First-principles data

Q: What does PBEsol on HSE06 bands with spin–orbit coupling give for the sodium tin phosphide NaSnP in R3m?
A: The 300 K electron mobility averaged over x, y and z is 203.1 cm2/V·s, the μ$_e$ in the basal plane at 300 K is 231.2 cm2/V·s, the electron mobility μ$_e$ in the c direction at 300 K is 146.9 cm2/V·s, the direction-averaged hole drift mobility at 300 K is 24.30 cm2/V·s, the μ$_h$ (⊥ c, 300 K) is 6.218 cm2/V·s and the c-axis hole mobility at 300 K is 60.47 cm2/V·s.

Task: estimate the LAK result for La2Cr2O3Se2 in I4/mmm (on the lattice of La2Cr2O3S2).
Answer: net spin moment 0.89 μB/atom

Q: What does r2SCAN give for ordered HgBe$_2$S$_{1.5}$Se$_{1.5}$ in P3m1?
A: The enthalpy of formation is -0.69 eV per atom.

Task: estimate the PBEsol+D3(BJ) result for the mercury gallium bismuth selenide HgGa$_4$Bi$_4$Se in R3m (remark: doubtful: it includes the strain energy of another functional's geometry).
Answer: enthalpy of formation 0.07 eV per atom

Task: estimate the HSE06 result for ordered In$_{0.2}$Ga$_{0.8}$As in R3m.
Answer: V/N 24.0 Å³/atom

Q: What does r2SCAN give for TaVTi4Ga2 in I4/mmm (+1% biaxial strain in the (001) plane)?
A: The density of states within about 0.2 eV of the Fermi energy is 0.943 states/eV per atom, the spin polarization near the Fermi level is -21.31 %, the highest spin magnetic moment among all atomic sites is 2.079 μ_B, the ΔE vs. the undeformed cell is 0.777 meV/atom and the mean in-plane stress (negative in compression) is 0.930 GPa.

Q: What does PBEsol give for the ruthenium nickel germanide RuNi$_3$Ge$_2$ in P4mm?
A: The computed bandgap energy is 0.00 eV.

Q: What does SevenNet-0 (machine-learned potential) give for the V-Cr-Ni compound VCrNi$_8$ in P4/m?
A: The lowest Γ-point phonon frequency excluding acoustic modes (imaginary reported as negative) is 135.0 cm⁻¹.

Q: What does MS0 give for the Sr-Ni-Cu compound SrNi$_2$Cu$_3$ in P6/mmm (remark: doubtful)?
A: The density of states within about 0.2 eV of the Fermi energy is 0.586 states/eV per atom.

Q: What does r2SCAN give for the magnesium scandium iridium germanide MgScIrGe in F-43m?
A: The electron band mass is 0.25 m0.

Q: What does LDA give for ordered W$_{0.5}$Mo$_{0.5}$Pt in P4/mmm?
A: The lowest Γ-point phonon frequency excluding acoustic modes (imaginary reported as negative) is 95.69 cm⁻¹.

Task: estimate the CAM-B3LYP result for NaHSe in P2$_1$/m.
Answer: lowest Γ-point phonon frequency excluding acoustic modes (imaginary reported as negative) 56.25 cm⁻¹

Q: What does rev-vdW-DF2 give for ordered K$_{1.5}$Rb$_{0.5}$PdH$_2$ in Amm2?
A: The electron band mass is 0.31 m0.

Q: What does PET-OMAD-S (machine-learned potential) give for marcasite FeTe2 in Pnnm (at 1.5 GPa) (remark: without LO-TO splitting)?
A: The highest Γ-point phonon frequency is 271 cm⁻¹.

Task: estimate the HSE06+BSE result for ordered Sc$_{0.25}$Ga$_{0.5}$Al$_{0.25}$N in P-42m.
Answer: n$_{BSE}$(589 nm) 2.547

Task: estimate the PBEsol+DMFT result for the Ti-Al compound Ti$_3$Al in Fmmm.
Answer: maximum PM-phase persistent d-shell moment 0.221 μ_B, largest instantaneous d-shell magnetic moment 1.670 μ_B and quasiparticle mass enhancement 1/Z 1.216

Task: estimate the PET-OMAD-S (machine-learned potential) result for ordered CdSe$_{0.25}$Te$_{0.75}$ in Pm ((001) in-plane biaxial strain of -1.5%, no out-of-plane cell relaxation).
Answer: lowest Γ-point phonon frequency excluding acoustic modes (imaginary reported as negative) 20.79 cm⁻¹

Q: What does GAM give for the sodium beryllium arsenide Na$_4$BeAs$_2$ in R-3m (remark: doubtful: it includes the strain energy of another functional's geometry)?
A: The enthalpy of formation is -0.06 eV per atom.

Q: What does r2SCAN give for PdK$_2$ClBr$_3$ in Amm2?
A: The V/N is 32.7 Å³/atom.

Q: What does HSE06 give for the Sr-Ca-Pt compound SrCa$_3$Pt in Pm-3m?
A: The density of states within about 0.2 eV of the Fermi energy is 0.430 states/eV per atom.

Q: What does MS1 give for the nickel germanide NiGe in P2$_1$3 (remark: doubtful: the average over energy may be far from the value at the Fermi level itself, and can even change the other way)?
A: The density of states within about 0.2 eV of the Fermi energy is 0.396 states/eV per atom.

Task: estimate the PBEsol result for the yttrium hafnium niobium oxide YHfNbO$_6$ in P-31c.
Answer: static dielectric constant κ 29.5

Q: What does PBEsol give for the calcium lanthanum iron carbide Ca$_3$LaFe$_4$C$_4$ in I4mm?
A: The enthalpy of formation is -0.21 eV per atom.

Task: estimate the rSCAN result for Na2Se in P-3m1.
Answer: V/N 31.0 Å³/atom
When Na2Se (Fm-3m) is measured, the volume is 26.31 Å³/atom (diffraction).

Q: What does optB88-vdW give for the Rh-Cu-Al compound Rh$_2$CuAl$_3$ in P3m1?
A: The V/N is 14.6 Å³/atom.

Q: What does r2SCAN give for Ga2Al2As3Bi in Cmm2?
A: The electron band mass is 0.06 m0.

Q: What does PET-MAD-S 1.6 (machine-learned potential) give for CaAg2InS4 in I-42m?
A: The V/N is 22.2 Å³/atom.

Q: What does PET-OMat-S+D3(BJ) (machine-learned potential) give for the cesium barium iridium hydride CsBaIrH$_6$ in F-43m?
A: The G$_{Hill}$ is 10.45 GPa, the modulus of elasticity (Hill average) is 28.04 GPa, the elastic stiffness coefficient c$_{11}$ is 47.66 GPa, the elastic stiffness coefficient c$_{12}$ is 20.40 GPa, the elastic stiffness coefficient c$_{44}$ is 8.74 GPa and the ν$_{VRH}$ is 0.342.

Q: What does PET-OMAD-S (machine-learned potential) give for CsMg2GaSe4 in I-42m?
A: The V/N is 28.0 Å³/atom.

Task: estimate the MACE-MPA-0 (machine-learned potential) result for the tantalum niobium phosphide TaNb$_2$P$_3$ in I4$_1$md.
Answer: lowest Γ-point phonon frequency excluding acoustic modes (imaginary reported as negative) 58.13 cm⁻¹

Task: estimate the evGW0@r2SCAN result for the cesium calcium cadmium selenide Cs$_2$CaCd$_2$Se$_4$ in C2/m.
Answer: computed bandgap energy 2.99 eV

Task: estimate the r2SCAN result for CV2 in P-3m1.
Answer: cell length a 2.877 Å, lattice constant c 4.501 Å, ρ 5.861 g/cm³, mean nearest-neighbour (NN) spacing 2.017 Å and mean separation ⟨d⟩ between vanadium and its 3 closest neighbors 2.017 Å
In the lab, it shows a = 2.906, c = 4.597 Å (Mo2C type, pseudohexagonal) and a density of 5.75 g/cm³ (Mo2C type, x-ray).